DFT results

Na2PtS2 (No. 12); r²SCAN+rVV10; lowest optical vibration at Γ 114 cm⁻¹; highest vibration at Γ, with the longitudinal shift 366 cm⁻¹
RbIn2AsF6 (No. 216); HSE06; calculated least direct gap 2.25 eV
Pt4Zn3Ge5 (P-43m); r²SCAN; width of the hyperbolic range of photon energy 0.00 eV; least plasma energy over polarisations 5.52 eV; contrast of the reflectance between polarisations at 633 nm 0 points
ordered ScHf1.5Ti3.5N6 (No. 164); r²SCAN; width of the clear window above the lowest plasmon 0.00 eV; width of the hyperbolic range of photon energy 0.00 eV; chroma C* 63; lightness L* 88; redness a* -7; yellowness b* 62
NaCaAl4 (No. 216), wavelength: 633, thickness: 10; PBEsol, from the optical spectrum; plasma energy of the free electrons 6.44 eV
TlCuSe2 (No. 115); r²SCAN+rVV10; volume 25.3 Å³ per atom [observed: TlCuSe2 (I-42d): volume = 24.81 Å³/atom (diffraction)]
beryllium (Be) (No. 194); r²SCAN; density 1.83 g/cm³; energy above competing phases 76 meV/atom; cohesive energy 3.72 eV/atom; states at Fermi level 0.06 per eV per atom [observed: Be (70-layer polytype, P63/mmc): density = 1.85 g/cm³ (polycrystal, grade I-70H); Be (hcp, P63/mmc): cohesive energy = 78 kcal/mol, or 3.38 eV per atom (heat of sublimation)]
ordered Rb0.5K0.5Br3 (No. 10), gap: HSE06, wavelength: 589, thickness: 500; r²SCAN with spin-orbit coupling, by independent particles and with the shift to HSE06's gap, at 589 nm; refractive index at 589 nm, if that lies below the direct gap with spin-orbit coupling 2.11; birefringence at 589 nm, if that lies below the direct gap with spin-orbit coupling 0.736